First-principles data

* Si₂GeSn (P3m1): r2SCAN volume 24.2 Å³/atom
* CuCrTe₂ (P4̄m2), +1% uniaxial strain along [100]: PBEsol magnetic moment 0.75 μB/atom
* TaVO₄ (Cmmm): PBEsol volume 10.9 Å³/atom
* GaAlO₃ (Cm): SCAN theoretical smallest direct gap 3.956 eV [expt.: GaAlO3 (alloy, R-3c): band gap 6.45 eV (film, XPS energy-loss onset)]
* Au (Fm-3m): r2SCAN+rVV10 elastic constant C44 30.59 GPa, Poisson's ratio (Hill average) 0.438, longitudinal speed of sound in a polycrystal 3.197 km/s, transverse speed of sound in a polycrystal 1.058 km/s, elastic Debye temperature 138.5 K [expt.: C44 42 GPa (fcc), Poisson's ratio 0.423 (polycrystal, static optical interferometry), longitudinal speed of sound 3.24 km/s (approximate), transverse speed of sound 1.2 km/s (polycrystal, 295 K), Debye temperature 170 K (fcc, 298 K)]
* InGa3Sb4 (R3m), on the lattice of InAl3Sb4: PET-OMAD-S (machine-learned potential) lowest optical phonon at the zone centre (negative if imaginary) 29.72 cm⁻¹
* CaPbC₂O₆ (R3̄): PBEsol lowest optical phonon at the zone centre (negative if imaginary) 45.37 cm⁻¹
* L1₂-ordered Pt₃Ag, +1.5% biaxial strain in the (110) plane: r2SCAN lowest optical phonon at the zone centre (negative if imaginary) 113.6 cm⁻¹
* indium phosphide, +2% biaxial strain in the (001) plane, other dimensions held: PET-OMat-S+D3(BJ) (machine-learned potential) lowest optical phonon at the zone centre (negative if imaginary) 280.2 cm⁻¹
* La₂YLuO₆ (P3m1): PBEsol hole mass (harmonic mean over directions) 3.572 m_e, shear modulus (Hill average) 39.13 GPa, Young's modulus (Hill average) 107.4 GPa, elastic constant C11 221.7 GPa, elastic constant C12 152.8 GPa
* lutetium niobate (P2/c): PBEsol (remark: without LO-TO splitting) highest zone-center phonon 796 cm-1
* gamma′-Pt₃Al, -1.6% biaxial strain in the (001) plane: r2SCAN+rVV10 density of states within about 0.2 eV of the Fermi level 0.635 states/eV per atom, mean Fermi velocity 4.043 10⁵ m/s
* CuCdGa4Bi4 (C222), at 4.5 GPa: PBEsol lattice constant b 11.84 Å, density 9.389 g/cm³, mean distance to the nearest neighbour 2.707 Å
* LiGaGe-type lithium zinc antimonide: MACE-MPA-0 (machine-learned potential) volume 20.7 Å³/atom
* Zn5S4Se (R3m), at 12 GPa: PBE+D4 hole mass (harmonic mean over directions) 0.405 m_e
* Al4TeSeS2 (P3m1): rVV10 formation energy -0.73 eV/atom